Simulation summary

According to r²SCAN, β-MoGe2 in I4/mmm has a volume of 15.0 Å³ per atom. In the lab, MoGe2 (Pnma) shows a volume of 15.65 Å³/atom (diffraction). According to HSE06+D3(BJ), C8H10N2 in P21/c has a volume of 8.9 Å³ per atom. In the lab, C8H10N2 (P21/c) shows a volume of 9.35 Å³/atom (295 K, diffraction). According to MACE-MPA-0 (machine-learned potential), ordered NiGe1.5Si0.5 in Aem2 (at a pressure of 4.5 GPa) has a volume of 14.3 Å³ per atom. According to PET-MAD-S 1.6 (machine-learned potential), CGe in P-6m2 has a volume of 11.0 Å³ per atom. According to rVV10, C2H4N2NiS4 in P21/c has a volume of 14.5 Å³ per atom. As measured, C2H4N2NiS4 (P21/c) has a volume of 14.79 Å³/atom (diffraction). According to PBEsol, AlKSSe in P-1 (P-1-ordered, unlike-pair fraction 43%) has a volume of 27.8 Å³ per atom. At the HSE06 level, Zn2Pb3SnS6 in P3m1 (remark: doubtful: it relaxed to a cell whose proportions differ from the given one's by over 8%) shows a volume of 25.3 Å³ per atom. According to revTPSS, HfO2 in Pnma has a volume of 20.7 Å³ per atom. Measurements on HfO2 (P21/c) find a volume of 11.53 Å³/atom (diffraction).